Calculated properties

compound; space group; case; expt.; functional; remark; volume [Å³ per atom]
Al6GaSb3As4; C2/m, #12; -; -; PET-MAD-S 1.6 (machine-learned potential); -; 20.6
In2Ga4P3Sb3; P3m1; -; -; HSE06; -; 26.3
ScSr2O3Cl; P4/nmm, #129; -; -; PBEsol; -; 16.4
RhIrTi4; P4/mmm, #123; -; -; MACE-MPA-0 (machine-learned potential); -; 15.3
SnV2; I4/mmm, #139; +1% (100) biaxial strain; -; PBEsol; -; 15.5
Mg3Hf2ZrIr3Al3; Imm2; -; -; PBEsol; -; 16.2
Sr4GeTeI2; P2/m; -3% uniaxial strain along [100]; -; PET-OMAD-S (machine-learned potential); -; 36.6
alpha-stannous sulfide; -; under uniaxial strain of -2% in the [001] direction; unstrained SnS (Pnma): volume = 24.31 Å³/atom (diffraction); optPBE-vdW; -; 26.0
GaIn4P4As; I-4m2, #119; at 0.5 GPa; -; PET-OMat-S (machine-learned potential); -; 25.6
Ru2VTiN2; Imm2, #44; -; -; PBEsol; -; 11.0
KCsS; P4_2/mmc, #131; -; -; r2SCAN; -; 40.4
B4NAs3; Amm2, #38; -; -; HSE03; -; 11.6
MnFe2In; Fm-3m; -; -; MS-B86bl; not the ground state; 14.0
RuTi3; Fm-3m, #225; -; -; LAK; doubtful: the cells may be in different spin or electronic states, so their differences needn't come from the stated change; 16.1
In5As3S3; Pmm2, #25; -; -; SOGGA; -; 27.8
Co2ZnPb; Immm; -; -; HSE06; doubtful: this method may have relaxed the cell to another structure than the given one; 17.5
Sr2Ba2As2O; I4/mmm, #139; -; -; r2SCAN0; -; 29.5
Y3LaSb2Se2; Pm, #6; -1.5% (100) biaxial strain; -; PET-OMAD-S (machine-learned potential); -; 26.7
Ti2S2SeTe; P3m1, #156; -; -; r2SCAN+rVV10; -; 22.1
AlZrHf2C4; Pmmm, #47; -; -; HSE06; -; 12.1
BiAuSr; P6_3/mmc, #194; -; volume = 28.80 Å³/atom (diffraction); r2SCAN; -; 30.0
BiScCsH; P3m1, #156; -; -; r2SCAN; -; 35.0
Cu2MgI4; I-42m; -; -; MACE-MPA-0 (machine-learned potential); -; 34.2
Sc8Si5C; I-4; -; -; PET-OMat-S (machine-learned potential); -; 18.7
Cu2ScY; Fm-3m, #225; -; -; vdW-DF3-opt2; -; 18.5
CuNO3; R-3c; -; -; PBEsol+U; -; 10.3
HgCd4Te5; I-4m2, #119; -; -; PET-OMat-S (machine-learned potential); -; 36.5
BaSiCl5F; I4mm; -; -; LDA; -; 30.6
GaAl2InP3As; Amm2, #38; -; -; GFN1-xTB (tight binding); -; 22.8
GaAu2Y3; P4/mmm, #123; under uniaxial strain of +1.5% in the [100] direction; -; MACE-MPA-0 (machine-learned potential); -; 23.5
Sr2SSe; P4/mmm; -; -; r2SCAN; -; 29.3
Ti3HfGe2; Fmm2, #42; -; -; HSE06; -; 16.9